Simulation summary

compound; space group; case; expt.; theory; result
Y2SrO4; I4_1/amd, tetragonal; K_Sr, 1 out of 4; undoped Y2SrO4 (Pnma): band gap 6.1 eV (vacuum-ultraviolet reflectance); DFT (PBEsol); "calculated largest energy gap near the Fermi level 3.740 eV; calculated ε(lowest unoccupied) − ε(highest occupied) 0.000 eV"
Rb2Na2ThO4; C2/m; Pb substituting for Na, 1 in 6; -; hybrid DFT (HSE06); "calculated largest energy gap near the Fermi level 2.348 eV; calculated ε(lowest unoccupied) − ε(highest occupied) 0.568 eV; M_tot per cell 1 μB; largest atomic spin magnetic moment 0.026 μB"
Sn4TiSe10; P-3m1, trigonal; -; -; HSE06+D3(BJ); "calculated largest energy gap near the Fermi level 0.800 eV; calculated ε(lowest unoccupied) − ε(highest occupied) 0.800 eV"
ordered Mg0.5Cd0.5S; P-4m2, tetragonal; -; -; RS-DDH; "calculated largest energy gap near the Fermi level 3.635 eV; calculated ε(lowest unoccupied) − ε(highest occupied) 3.635 eV"